Calculated properties

The (100) face of LiCoN [Pnma] was studied in RPBE, where its E_ads(H) from RPBE equals 0.00 eV.

Within DFT-r2SCAN, the (102) face of MnFe₄SiB₂ [I4/mcm] is found to have a work function φ of 4.5 eV.

Within DFT-r2SCAN, Zn3WN4 [Pmn21] (no spin) is found to have an atomic volume of 12 Å³/atom.

Within DFT-r2SCAN, gamma2-Mn₅Al₈ [R3m] is found to have a root mean square Fermi velocity of 1.85 10⁵ m/s, a Drude plasma frequency for E ∥ a of 1.67 eV, a b-axis plasma energy ħω_p of 1.67 eV and an ωp (E ∥ c) of 1.50 eV.

Within HSE06+D3, Ga₄SiSb₂Te [I-42m] is found to have a net magnetization of 0.0 μB/atom.

Within DFT-r2SCAN, CrRu3 [P63/mmc] is found to have an atomic volume of 13 Å³/atom.

Gd₂MgIr₂ [Immm] (element: Ir) was studied in DFT-r2SCAN, where its average screening-induced shift of the iridium 4f7/2 level equals 0.21 eV.

Within DFT-r2SCAN, Nb₂Se₃ [P2₁/m] is found to have a net magnetization of 0.0 μB/atom.

Ag₂₄(NO₄)(PO₄)₇ [I23] was studied in r2SCANh, where its net magnetization equals 0.0 μB/atom.

GaSiSe [R-3m] was studied in DFT-HSE06, where its calculated VBM–CBM gap equals 1.6 eV.

Within DFT-r2SCAN, the (102) face of MnNiAl₂ [P4/mmm] is found to have an E_surf of 1.7 J/m².

ErCu₄Au [F-43m] was studied in DFT-r2SCAN, where its modulus of rigidity equals 48 GPa and its elastic modulus equals 129 GPa.

Within DFT-r2SCAN, the neutral O vacancy in AlTaO₄ (aluminum orthotantalate) [C2/m] is found to have a change in total supercell magnetisation on introducing a vacancy of 0.00 μB.

Within r2SCAN+U, Y₂W₂O₇ [C2/m] is found to have a bulk modulus K of 194 GPa.

Within DFT-r2SCAN, Ti₂CuSi₂ [P4/mbm] is found to have a bulk modulus K of 153 GPa.

Ti4C3O [R-3m] was studied in DFT-r2SCAN, where its modulus of rigidity equals 163 GPa and its elastic modulus equals 400 GPa.

Within BEEF-vdW, ThFeAsN [P4/nmm] is found to have a net magnetization of 0.0 μB/atom.

Within DFT-r2SCAN, a H interstitial in ordered Ge₀.₅Si₀.₅S₂ [I-4] is found to have a binding energy of a single interstitial H atom of -1.25 eV, a relaxation volume of one H interstitial of 16.3 Å^3 and a change in total magnetic moment of the cell on adding one H atom of 1 μB.

Within DFT-r2SCAN, the (100) face of tetragonal zircon bismuth vanadium tetraoxide [I4₁/amd] is found to have an ionisation energy of 7.7 eV.

Within DFT-r2SCAN, Hf₂TiN [R-3m] is found to have a maximum atomic magnetic moment μ_max of 0.90 μB, a magnetization of 0.00 T, a magnitude of the spin polarization at the Fermi level of 0.00 % and a ferromagnetic stabilization energy relative to the lowest competing magnetic order of -43 meV per magnetic atom.

Measurements on YBi (Fm-3m) find a band gap of 0 eV (metallic, no gap). rock-salt YBi [Fm-3m] was studied in DFT-HSE06, where its calculated VBM–CBM gap equals 0.0 eV.

The (201) face of Ti₄C₃ [Cmmm] was studied in DFT-r2SCAN (remark: on (201), next to Ti), where its DFT-r2SCAN reaction barrier for NH₃ dissociation from the adsorbed molecular precursor equals 0.72 eV, its E_ads(dissociated NH₃, adjacent fragments, r2SCAN) equals -1.97 eV and its r2SCAN saddle-point energy for NH₃ dissociation equals -0.255 eV.

Within r2SCAN+U, Ba3Fe2TiO8 [Ama2] is found to have a calculated VBM–CBM gap of 2.1 eV.

Within DFT-PBEsol, the (11-20) face of Zr₉O₂N₄ [P-3c1] is found to have a work function φ of 3.4 eV.

The (111) face of YZr₃O [Pm-3m] was studied in DFT-r2SCAN, where its work function φ equals 3.9 eV.

Within r2SCAN+rVV10, the (11-23) surface of Mg4TeSe3 [R3m] is found to have an E_surf of 0.7 J/m².

LiAlGeTe₄ [I-4] was studied in r2SCAN+rVV10, where its modulus of rigidity equals 15 GPa and its elastic modulus equals 37 GPa.

The (010) face of ordered BiSe₀.₅S₂.₅ [Cmcm] was studied in r2SCAN+rVV10 (remark: perhaps lowered by a distortion), where its E_surf equals 0.2 J/m².

Within DFT-r2SCAN, Ti₈FeRh₃ [P4/mmm] (remark: the magnetic order is undecided) is found to have a maximum atomic magnetic moment μ_max of 0.89 μB, a magnetization of 0.01 T, a magnitude of the spin polarization at the Fermi level of 6 % and a ferromagnetic stabilization energy relative to the lowest competing magnetic order of 0.0 meV per magnetic atom.

NiBe₂ [Fddd] was studied in DFT-r2SCAN, where its formation energy per atom equals -0.3 eV/atom.

Within DFT-HSE06, AlSb₂₄As₇S₄₈ [Cm] is found to have a calculated VBM–CBM gap of 2.0 eV.

TiAuAl₂ [P4/mmm] was studied in DFT-r2SCAN, where its surface energy for the energetically favored orientation and termination equals 1.24 J/m² and its work function of the most stable termination of the lowest-energy surface equals 4.96 eV.